| Compound | Space group | Case | observed | Method | Volume [Å³/atom] |
|---|---|---|---|---|---|
| CdSnO$_2$ | P4mm | - | - | rev-vdW-DF2 | 17.4 |
| VNbSe$_4$ | P2$_1$/c | magnetic ordering: ferromagnetic | - | PBEsol | 19.9 |
| perovskite MgGeO$_3$ | - | under uniaxial strain of +3% in the [001] direction | unstrained MgGeO3 (C2/c): volume = 10.88 Å³/atom (293 K, diffraction) | MACE-MPA-0 (machine-learned potential) | 9.7 |
| GeSi$_7$ | Pm | - | - | PBE | 20.8 |
| MgCdGa | I$\bar{4}$m2 | - | - | PBE | 24.5 |
| NaAgNi$_2$O$_3$ | P2$_1$2$_1$2$_1$ | - | - | PBE+U | 13.4 |
| CoSnS3 | R3c | spins alternating (0001) planes | - | PBE | 18.2 |
| K2NiF4-type Sr$_2$VO$_4$ | - | biaxially strained by -0.75% in the (110) plane | unstrained Sr2VO4 (I4/mmm): volume = 13.22 Å³/atom (diffraction) | r2SCAN | 13.0 |
| TaNbN2 | P-6 | -3% biaxial strain in the (0001) plane | - | PET-MAD-S 1.6 (machine-learned potential) | 11.0 |
| wurtzite AlN | P63mc | -1% biaxial strain in the (0001) plane | unstrained AlN (P63mc): volume = 10.43 Å³/atom (diffraction) | MEAM (force field) | 10.3 |
| InGa$_2$N$_2$Sb | Imm2 | - | - | PBEsol | 17.0 |
| MnFeCo$_6$ | P4/mmm | - | - | MACE-MPA-0 (machine-learned potential) | 11.3 |
| B$_2$NAs | P$\bar{6}$m2 | - | - | r2SCAN+rVV10 | 13.5 |
| ZrTi$_2$MoSi$_8$ | C222 | under uniaxial strain of -2.4% in the [001] direction | - | PBE | 14.4 |
| InVO$_3$ | R3c | under uniaxial strain of -3.6% in the [0001] direction | - | PBEsol | 10.8 |
| VNbS$_4$ | Cmmm | - | - | PBEsol | 18.2 |
| Ti$_3$Nb | Imm2 | biaxially strained by -3% in the (100) plane | - | PBE | 16.9 |
| PbHgTe$_2$ | R$\bar{3}$m | at 1 GPa | - | optB88-vdW | 32.3 |
| BaK$_2$S$_2$ | P$\bar{3}$m1 | - | - | r2SCAN | 32.7 |
| SnBi$_4$Te$_7$ | P$\bar{3}$m1 | - | - | GFN1-xTB (tight binding) | 29.4 |
| Ruddlesden–Popper Sr$_3$Ti$_2$O$_7$ | - | - | volume = 12.92 Å³/atom (diffraction) | PBE | 13.2 |
| Ta2O5 | C2/m | +0.8% uniaxial strain along [010] | unstrained Ta2O5 (Pmmm): volume = 12.73 Å³/atom (diffraction) | PET-MAD-S 1.6 (machine-learned potential) | 17.2 |
| Sr$_2$CaZr$_2$O$_7$ | I4mm | - | - | SevenNet-0 (machine-learned potential) | 15.2 |
| ZrTaSiGe | Pmm2 | biaxially strained by -1% in the (010) plane | - | PET-OMat-S (machine-learned potential) | 17.5 |